Co2GeLi [Fm-3m] | r2SCAN | volume 10.6 Å³ per atom [experiment: volume 11.41 Å³/atom (diffraction)]
BeMo2O2(P2O7)2 [P-421c] | r²SCAN+U | volume 16.6 Å³ per atom
Au2Cu4O7 [C2] | r²SCANh | volume 12.2 Å³ per atom
ZrBrCl [Pnma] | r²SCAN+rVV10 | volume 23.4 Å³ per atom